crystal  symmetry  case  theory  result  experimental value
Nb2CuSi2  Immm  -  r2SCAN meta-GGA  ρ_ph(300 K) along the most conductive axis 20.23 uOhm cm  -
NbCuAl  Amm2  -  r2SCAN meta-GGA  ρ_ph(300 K) along the most conductive axis 38.30 uOhm cm  -
rock-salt TaC  -  -  DFT (PBEsol)  ρ_ph(300 K) along the most conductive axis 14.77 uOhm cm; resistivity anisotropy ρ_max/ρ_min 1.00; electron-phonon resistivity at 77 K in the Ziman approximation 2.20 uOhm cm; phonon-limited (1/ρ)(dρ/dT) at T = 300 K 0.400 % per K; Drude relaxation time at 300 K 4.8 fs; Drude plasma frequency ω_p from PBEsol 8.30 eV  plasma energy = 7.9 eV (fit to optical phase data)
Hf3ZrN  Cm  -  DFT (PBEsol)  ρ_ph(300 K) along the most conductive axis 67.62 uOhm cm; resistivity anisotropy ρ_max/ρ_min 2.23; electron-phonon resistivity at 77 K in the Ziman approximation 17.95 uOhm cm; phonon-limited (1/ρ)(dρ/dT) at T = 300 K 0.361 % per K; Drude relaxation time at 300 K 20.3 fs; Drude plasma frequency ω_p from PBEsol 1.52 eV  -
ScBC  P6_3/mmc  -  r2SCAN meta-GGA  ρ_ph(300 K) along the most conductive axis 6.19 uOhm cm  -
Ho2SCl2  R-3m  -  r2SCAN meta-GGA  ρ_ph(300 K) along the most conductive axis 61.09 uOhm cm  -
ScMg2Zn  Pmma  spin-orbit: if heavy  r2SCAN meta-GGA  ρ_ph(300 K) along the most conductive axis 27.07 uOhm cm; resistivity anisotropy ρ_max/ρ_min 1.12; phonon contribution to the resistivity at 77 K from Ziman's formula with the r2SCAN functional and any spin-orbit coupling (SOC) correction 4.79 uOhm cm; r2SCAN phonon-limited temperature coefficient of resistivity α at 300 K with any correction for spin-orbit coupling 0.359 % per K; Drude relaxation time at 300 K (r2SCAN, with any spin-orbit correction) 10.3 fs; bare plasma frequency from the r2SCAN functional, after any correction for spin-orbit effects 4.10 eV  -
V3SiC  Cmcm  -  r2SCAN meta-GGA  ρ_ph(300 K) along the most conductive axis 28.10 uOhm cm  -